Calculated properties

r²SCAN+rVV10 predicts that YInO3 (P63cm) has a volume of 13.9 Å³ per atom. As measured, it has a volume of 13.86 Å³/atom (diffraction). r²SCAN+rVV10 gives trigonal BrSbTe (P3m1) a volume of 33.3 Å³ per atom. r2SCAN meta-GGA predicts that hexagonal HSi3Zr5 (P6_3/mcm) has a volume of 17.4 Å³ per atom. r2SCAN meta-GGA predicts that cubic Cl6Rb3Sc (Fm-3m) has a volume of 33.9 Å³ per atom. In the lab, it shows a volume of 30.52 Å³/atom (293 K, diffraction). r2SCAN meta-GGA predicts that orthorhombic NiSn3Y (Pbcm) has a volume of 22.6 Å³ per atom. r2SCAN meta-GGA gives Ti3HgC2 (P63/mmc) a volume of 13.2 Å³ per atom. r²SCAN+rVV10 gives ScP5 (P21/m) a volume of 18.5 Å³ per atom. r2SCAN meta-GGA gives tetragonal AsGeNi2Sr (I4mm) a volume of 17.7 Å³ per atom. r2SCAN meta-GGA predicts that V8Co (I4/mmm) has a volume of 12.8 Å³ per atom. r2SCAN meta-GGA predicts that rhombohedral Ca3MgO4 (R-3m) has a volume of 12.6 Å³ per atom. r²SCAN+rVV10 predicts that monoclinic CoC5H5O4NS·3H2O (P2_1) has a volume of 8.9 Å³ per atom. Experiment gives CoC5H5O4NS·3H2O (P21) a volume of 9.44 Å³/atom (293 K, diffraction). r2SCAN meta-GGA gives orthorhombic Al2H6K2O7 (Aea2) a volume of 11.2 Å³ per atom. r2SCAN meta-GGA predicts that Mn2Rh (I4/mmm) has a volume of 14.1 Å³ per atom. r2SCAN meta-GGA predicts that hexagonal Co7Zn (P-6m2) has a volume of 10.9 Å³ per atom. r²SCAN+rVV10 predicts that tetragonal Ag2BeS4Sn (I-42m) has a volume of 20.8 Å³ per atom. MS2 gives PtBe4Al (F-43m) a volume of 9.8 Å³ per atom. r2SCAN meta-GGA predicts that tetragonal NTaZr (P4/nmm) has a volume of 14.5 Å³ per atom. r2SCAN meta-GGA predicts that MgZn3O4 (Cm) has a volume of 11.8 Å³ per atom. r²SCAN+U gives monoclinic Cu11Mn13O32 (C2/m) a volume of 10.3 Å³ per atom. r²SCAN+U predicts that triclinic Fe11Ga13O32 (P-1) has a volume of 10.5 Å³ per atom. revTPSS gives tetragonal LaMnSi (P4/nmm) a volume of 20.2 Å³ per atom. r²SCAN+D4 predicts that trigonal Bi2Ge2S5 (P-3m1) has a volume of 23.6 Å³ per atom. r2SCAN meta-GGA predicts that rhombohedral Al3GaMn (R-3m) has a volume of 17.7 Å³ per atom. r2SCAN meta-GGA gives hexagonal Fe3SiW2 (P6_3/mmc) a volume of 12.6 Å³ per atom. r2SCAN meta-GGA predicts that tetragonal Hg2P4SiSn (I-4) has a volume of 23.2 Å³ per atom. r2SCAN meta-GGA gives spinel GeMg2O4 a volume of 10.0 Å³ per atom. Experiment gives it a volume of 10.01 Å³/atom (diffraction). optB86b-vdW predicts that orthorhombic GaIS (Pca2_1) has a volume of 30.3 Å³ per atom. r2SCAN meta-GGA predicts that Ba2SrWO6 (C2/m) has a volume of 15.8 Å³ per atom. HSE06 hybrid DFT predicts that Ga2O3 (Cc) has a volume of 14.1 Å³ per atom. Experimentally, Ga2O3 (C2/m) has a volume of 10.44 Å³/atom (273 K, diffraction). r²SCAN+rVV10 gives tetragonal AcBiSe (I4/mmm) a volume of 31.7 Å³ per atom. r²SCAN+rVV10 predicts that tetragonal Ag2CdO4Si (I-4) has a volume of 13.1 Å³ per atom. r²SCAN+U+rVV10 gives orthorhombic Ga2O4V (Imma) a volume of 10.4 Å³ per atom.